Q: What does r2SCAN give for Co$_{7}$Ag (Fm$\bar{3}$m)?
A: The density of states within about 0.2 eV of the Fermi level is 0.931 states/eV per atom, the spin polarisation near the Fermi level is -68.01 % and the largest spin moment on one atom is 1.970 μB.

Task: estimate the PET-OMAD-S (machine-learned potential) result for BaMg2Si2O7 (C2/c) (+2% uniaxial strain along [100]).
Answer: volume 13.3 Å³/atom
In the lab, unstrained BaMg2Si2O7 (C2/c) shows a volume of 13.19 Å³/atom (diffraction).

Q: What does r2SCANh give for SnIBr$_{2}$ (C2/m) (-2% biaxial strain parallel to (001))?
A: The calculated smallest direct gap is 3.110 eV.

Q: What does r2SCAN+SOC give for D022 TiAl3 (I4/mmm)?
A: The density of states within about 0.2 eV of the Fermi level is 0.410 states/eV per atom.

Task: estimate the LDA result for La3Pd2 (I4/mmm) (remark: doubtful: it includes the strain energy of another functional's geometry).
Answer: formation energy -0.54 eV/atom

Task: estimate the rev-vdW-DF2 result for Y$_{2}$S$_{2}$Te (Immm).
Answer: formation energy -2.02 eV/atom

Q: What does r2SCAN give for La$_{3}$CuO$_{6}$ (P2/m)?
A: The bulk modulus is 130 GPa.

Q: What does PET-MAD-S 1.6 (machine-learned potential) give for CsGaTe2 (Ama2)?
A: The formation energy is -0.87 eV/atom.

Task: estimate the SG4 result for Sn2Si5C6Ge (R3m) (at 5 GPa).
Answer: density of states within about 0.4 eV of the Fermi level 0.099 states/eV per atom

Q: What does r2SCAN give for Zn3CdSi4As6Sb2 (P1)?
A: The electron effective mass is 0.11 m_e.

Q: What does r2SCAN give for intermetallic MgSnBi₂ (I4̄2d, tetragonal) (under 1.5 GPa pressure)?
A: The lattice constant a is 6.638 Å, the lattice constant c is 13.13 Å, the density is 6.438 g/cm³, the mean distance to the nearest neighbour is 2.852 Å, the shortest distance from Mg to its first shell of neighbours is 2.839 Å and the longest distance from Mg to its first shell of neighbours is 2.839 Å.

Q: What does SCAN+rVV10 give for BaTaP$_{2}$ (R$\bar{3}$m)?
A: The density of states within about 0.2 eV of the Fermi level is 0.536 states/eV per atom and the mean Fermi velocity is 4.411 10⁵ m/s.

Q: What does PET-MAD-S 1.6 (machine-learned potential) give for Mg$_{4}$Pd$_{3}$Cu (Fmmm)?
A: The volume is 15.5 Å³/atom.

Q: What does r2SCAN-L give for Sc$_{3}$IrO$_{6}$ (R$\bar{3}$) (+1% biaxial strain parallel to (0001))?
A: The calculated smallest direct gap is 2.232 eV.

Task: estimate the HSE06 result for Ta$_{8}$Ru$_{3}$In (P4/mmm).
Answer: volume 17.1 Å³/atom

Task: estimate the MS1 result for La$_{2}$CrCu$_{3}$P$_{4}$ (P$\bar{4}$m2).
Answer: magnetic moment 0.47 μB/atom

Task: estimate the HSE06 result for tantalum disilicide (Cmcm) (using the ZrSi$_{2}$ cell parameters).
Answer: calculated band gap 0.00 eV
As measured, unstrained TaSi2 (P6422) has a band gap of 0 eV (a metal, no gap).

Q: What does MACE-MPA-0 (machine-learned potential) give for Ti$_{6}$CuGa$_{2}$ (P$\bar{6}$2m)?
A: The elastic constant C44 is 58.46 GPa, the Poisson's ratio (Hill average) is 0.338, the longitudinal speed of sound in a polycrystal is 5.433 km/s, the transverse speed of sound in a polycrystal is 2.689 km/s and the elastic Debye temperature is 355.4 K.

Q: What does r2SCAN+D3(BJ)-ATM give for Ge2H6O2Te (Cmcm)?
A: The hole mass (harmonic mean over directions) is 2.599 m_e.

Task: estimate the r2SCAN result for Zr$_{2}$Mo$_{3}$WO$_{16}$ (P1) (+1% biaxial strain parallel to (001)).
Answer: volume 13.2 Å³/atom

Q: What does r2SCAN give for Ni7Cu2 (P-62m)?
A: The density of states within about 0.2 eV of the Fermi level is 0.955 states/eV per atom, the spin polarisation near the Fermi level is -70.04 % and the largest spin moment on one atom is 0.801 μB.

Task: estimate the r2SCAN result for Bi$_{2}$GeO$_{5}$ (Cmc2$_{1}$) (+1% biaxial strain parallel to (100)).
Answer: volume 14.8 Å³/atom
In the lab, unstrained Bi2GeO5 (Cmc21) shows a volume of 14.46 Å³/atom (diffraction).

Q: What does r2SCANh give for CsTl$_{2}$NbSe$_{4}$ (I$\bar{4}$2m) (using the CsTl$_{2}$NbS$_{4}$ cell parameters)?
A: The calculated smallest direct gap is 2.780 eV.

Task: estimate the mBEEF result for copper(II) sulfate (C2/c).
Answer: largest spin moment on one atom 0.720 μB
Experimentally, CuSO4 (Pnma) has an ordered moment of 0.83 μB (for Cu, 4.2 K).